Simulation summary

With HSE06+D3(BJ), we obtain for ordered MoSSe0.5Te0.5 [Cm] (-2% equibiaxial strain in (100)) a calculated minimum direct band gap of 1.663 eV, a strain energy per atom of 12.66 meV per atom and a mean in-plane stress σ∥ (positive = tensile) of -5.657 GPa. With HSE06 hybrid DFT, we obtain for ZnH4O2Br2 [C2/m] a calculated minimum direct band gap of 4.867 eV. With HISS, we obtain for Pb2ZnSnS4 [Pmm2] a calculated minimum direct band gap of 0.286 eV. With HSE12s, we obtain for zinc-blende ZnSe [F-43m] (uniaxial strain ∥ [110]: +1%, transverse dimensions constant) a calculated minimum direct band gap of 2.555 eV. Experimentally, unstrained ZnSe (F-43m) has a band gap of 2.67 eV (300 K, direct). Calculations on La2Zn2PSbO2 [P4mm] (uniaxial strain ∥ [100]: +3%, transverse dimensions constant) with r2SCAN+SOC (remark: doubtful: the gap is so narrow that the bands may be crossed or inverted) yield a calculated minimum direct band gap of 0.087 eV. With optB88-vdW, we obtain for CsLiGeF6 [P312] (-3% biaxial strain in the (0001) plane) a calculated minimum direct band gap of 5.785 eV. With sX-LDA, we obtain for ordered ZnS0.5Te0.5 [P3m1] (uniaxially strained by +3% along [0001]) a calculated minimum direct band gap of 0.778 eV. With HSE06 hybrid DFT, we obtain for LaNaO2 [R-3m] (same cell size and shape as LaCuO2) a calculated minimum direct band gap of 3.093 eV. With DFT (PBEsol), we obtain for NaBO2 [Cmc21] a calculated minimum direct band gap of 4.239 eV. Calculations on B1 BaO with HSE06 hybrid DFT yield a calculated minimum direct band gap of 3.323 eV. Measurements on it find a smallest direct gap of 3.98 eV (NaCl type, single crystal, 2 K, direct gap at X point). Calculations on CdS [R3m] with DD-RSH-CAM yield a calculated minimum direct band gap of 2.714 eV. In the lab, CdS (wurtzite, P63mc) shows a band gap of 2.41 eV (direct). With DFT-LDA, we obtain for ordered Mg0.5Cd0.5S0.25Se0.75 [P3m1] a calculated minimum direct band gap of 1.086 eV. Calculations on TiZrSeTe3 [P3m1] with HISS yield a calculated minimum direct band gap of 1.326 eV. With DD-RSH-CAM+SOC, we obtain for ordered In0.5Al0.5GaSe3 [Cm] a calculated minimum direct band gap of 1.694 eV. With HSE06 hybrid DFT, we obtain for chalcopyrite MgSiN2 (uniaxially strained by +1.5% along [110]) a calculated minimum direct band gap of 4.983 eV. Measurements on MgSiN2 (Pna21) find a smallest direct gap of 6.35 eV (film, optical transmittance). With HSE06 hybrid DFT, we obtain for Al2B4N5Sb [R3] (same cell size and shape as Al2B4N5As) a calculated minimum direct band gap of 3.738 eV. With r2SCAN meta-GGA, we obtain for Ag2SnF6 [P-31m] a calculated minimum direct band gap of 1.917 eV. With HSE12s, we obtain for NaKCl2 [R-3m] a calculated minimum direct band gap of 6.486 eV. Calculations on ordered AlP0.6Sb0.4 [R3m] with HISS yield a calculated minimum direct band gap of 1.762 eV and a mh* (harmonic average over directions) of 0.266 m_e. Calculations on BaSrBiVO6 [R3] with LC-ωPBE yield a calculated minimum direct band gap of 8.239 eV. With DD-r2SCANH, we obtain for ScTeBr [C2/m] a calculated minimum direct band gap of 3.125 eV. Calculations on CsKAsH [P3m1] (same cell size and shape as CsKPH) with HSE06 hybrid DFT yield a calculated minimum direct band gap of 1.784 eV. With DD-RSH-CAM, we obtain for Ag2PbBr4 [C2/m] a calculated minimum direct band gap of 4.703 eV. Calculations on Hg2GeTe4 [I-4] (under +3.38% shear between [001] and [100]) with HSE06 hybrid DFT yield a calculated minimum direct band gap of 0.794 eV, a strain energy per atom of 2.149 meV per atom and a shear stress σs of 0.610 GPa. In the lab, unstrained Hg2GeTe4 (I-4) shows a band gap of 0.4 eV (polycrystal, Goldsmid-Sharp estimate from the measured Seebeck maximum).